reidite (ZrSiO4) (I41/a): calculated and measured properties

Highest zone-center phonon (calculated without LO-TO splitting). Measurements give 887 cm⁻¹ (298 K, Raman). Calculations give 883.1 cm⁻¹ with PET-OMAD-S+D3(BJ) (machine-learned potential), 891 cm⁻¹ with LDA, 919.5 cm⁻¹ with rigid-ion Morse (force field), 895.9 cm⁻¹ with HSE06, 890 cm⁻¹ with r²SCAN, 866.8 cm⁻¹ with PET-OMAD-S (machine-learned potential) and 874.5 cm⁻¹ with PBEsol.

Lattice constant c. In the lab it is 10.48 Å (scheelite-type, high-pressure phase), 10.45 Å (scheelite) and 10.481 Å (scheelite, quenched from high pressure, X-ray diffraction). Calculations give 10.46 Å with PBEsol, 10.53 Å with r²SCAN, 10.62 Å with PBE and 10.49 Å with HSE06.

Density. In the lab it is 5.16 g/cm³ (reidite, scheelite type) and 5.19 g/cm³ (scheelite type). Calculations give 5.19 g/cm³ with HSE06, 5.15 g/cm³ with r²SCAN, 5.19 g/cm³ with PBE0, 5.18 g/cm³ with r2SCAN+rVV10, 5.181 g/cm³ with PBEsol, 5.16 g/cm³ with SCAN, 5.29 g/cm³ with HSEsol and 5.036 g/cm³ with PBE.